Task: estimate the r2SCAN result for niobium molybdenum chromium carbide (NbMoCr3C2) (space group Cm, no. 8) ([001] axis strained uniaxially by +1%).
Answer: E_strain 0.590 meV/atom and uniaxial stress (+ tensile, − compressive) 1.876 GPa

Task: estimate the MACE-MPA-0 (machine-learned potential) result for intermetallic USn (space group I41/amd, no. 141).
Answer: lowest optical-branch frequency at the BZ center (negative for an imaginary mode) -36.78 cm^-1

Task: estimate the HISS+SOC result for lithium hexafluorohafnate (Li2HfF6) (space group P-31m, no. 162) (pressurized to 3 GPa).
Answer: volume per atom 10.5 Å3/atom
Measurements on Li2HfF6 (P-31m) at ambient pressure find a volume of 11.06 Å³/atom (293 K, diffraction).

Task: estimate the MS-PBEl result for zirconium tantalum molybdenum sulfide (ZrTaMo2S8) (space group Pmm2, no. 25) (under biaxial strain of -1% in the (010) plane).
Answer: near-Fermi-level density of states (DOS, window half-width ≈ 0.4 eV) 0.470 states/eV per atom

Task: estimate the HSE06 result for Pt4Ag2Se3S3 (space group P3m1).
Answer: calculated E_g (direct) 0.980 eV

Task: estimate the rev-vdW-DF2 result for Sn3S3Se2Te (space group P3m1, no. 156) (under biaxial strain of +0.8% in the (0001) plane).
Answer: E_strain 1.015 meV/atom and avg. in-plane stress (+ = tension) 0.855 GPa

Task: estimate the r2SCAN0 result for Ag5Se2Cl (space group C2/m, no. 12) (under biaxial strain of +2.4% in the (001) plane).
Answer: calculated E_g (direct) 3.094 eV

Task: estimate the vdW-DF3-opt2 result for double perovskite strontium aluminum tantalate (under biaxial strain of +1.5% in the (110) plane).
Answer: electron effective mass 0.83 m0